crystal, space group, method, result, lab value
rock salt potassium iodide, -, DFT-PBE, rigidity modulus μ of the isotropic aggregate 5.67 GPa; E_iso 14.4 GPa; isotropic Poisson's ratio 0.273; C11 24.2 GPa; C12 3.8 GPa; C13 3.8 GPa, "shear modulus 6.21 GPa, Young's modulus 14 GPa, Poisson's ratio 0.283 (rock salt, single crystal, 300 K, Hill average of single-crystal constants, ultrasonic pulse), C11 27.1 GPa (ultrasonic pulse technique), C12 4.3 GPa (cubic, single crystal, 298 K)"
CdI2-type cobalt bromide, -, optB86b-vdW, bulk elastic modulus 25 GPa, bulk modulus 24.9 GPa
beta-MnS, F-43m, r2SCANh, calculated electronic band gap 3.21 eV, -
jalpaite (Ag3CuS2), -, OFR2, V/N 17.7 Å³/atom, volume 18.41 Å³/atom (diffraction)
strontium gallate, "P21/c, no. 14", DFT-r2SCAN, ε_s 9.9, "static permittivity 9.2 (ceramic, microwave frequency, sintered at 1275 C)"
hexagonal lanthanum bromide, "P63/m, no. 176", HSEsol, calculated electronic band gap 4.56 eV, band gap 5.9 eV
hexagonal WC, P-6m2, DFT-PBEsol, bulk elastic modulus 410 GPa, bulk modulus 384 GPa (WC type)
dysprosium orthoferrite, "Pnma, no. 62", HSE06+D3, ε_s 23.4, "static permittivity 24.2 (along b, 2 K, LCR meter at 27 kHz)"